First-principles data

Crystal, Space group, Case, Functional, Remark, Calculated smallest direct gap [eV], observed
Cd6ZnS2Se5, "R3m, no. 160", -, HSE, -, 1.614, -
YbFCl, P4/nmm, at 12 GPa, Hartree-Fock, 4f levels left out, 14.43, -
HfZr2Pt4Bi4, "I-42m, no. 121", +3.38% [100]/[001] shear strain, HSE, doubtful: two programs disagree under PBEsol, 1.054, -
brannerite-type zinc metavanadate, "C2/m, no. 12", under uniaxial strain of -1% in the [001] direction, HSE12, -, 4.101, "unstrained ZnV2O6 (C2/m): smallest direct gap 2.6 eV (powder, diffuse reflectance)"
Ruddlesden-Popper Ba2ZrO4, "I4/mmm, no. 139", +4.5% [001]/[100] shear strain, GGA-PBEsol, -, 3.135, -
beta-gallium(II) sulfide, "P63/mmc, no. 194", -, HSE06+D3, -, 2.812, smallest direct gap 2.92 eV (modulated reflectance at room temperature)
ScBiO3, "Cc, no. 9", -, HSE, -, 3.975, -
Mg4Ge3Se5Te2, "R3m, no. 160", -, LDA, -, 0.934, -